Computed values

We ran PBEsol on YNbO4 (I41/amd) and found that its theoretical VBM–CBM gap is 4.07 eV. As measured, YNbO4 (monoclinic fergusonite, C2/c) has a band gap of 4.55 eV (powder, UV-vis diffuse reflectance).

We ran HSE06 on Heusler NbCo2Ga (110) (8.3 Å thick layer) and found that its theoretical VBM–CBM gap is 0.00 eV.

We ran HSE06 on FeCoPt (I4mm) and found that its theoretical VBM–CBM gap is 0.00 eV.

We ran HSE06 on the (100) surface of RhCoP (P4/nmm) (8.8 Å film) and found that its theoretical VBM–CBM gap is 0.00 eV.

When the (100) surface of TiTaCu (P4/nmm) (6.4 Å film) is calculated with HSE06, the theoretical VBM–CBM gap is 0.00 eV.

We ran r2SCAN on LaOs2GaCuC (P4mm, tetragonal) and found that its theoretical VBM–CBM gap is 0.00 eV.

When the (11-20) surface of Ti4AuGaC2 (P-6m2) (7.6 Å film) is calculated with r2SCAN+SOC, the theoretical VBM–CBM gap is 0.00 eV.

When BaMn2Ge2 (I4/mmm, tetragonal) is calculated with HISS, the theoretical VBM–CBM gap is 0.00 eV.

We ran r2SCAN on the (100) surface of GdVO3 (Pnma) (5.6 Å film) (remark: not the ground state) and found that its theoretical VBM–CBM gap is 0.27 eV.

We ran HSE06 on AgCd2BSe4 (I-4) and found that its theoretical VBM–CBM gap is 1.19 eV.

We ran LDA on Bi2InS4Cl (C2/m, monoclinic) and found that its theoretical VBM–CBM gap is 1.52 eV.

When CdZnO2 (Pna21, orthorhombic) is calculated with HSE06, the theoretical VBM–CBM gap is 1.61 eV.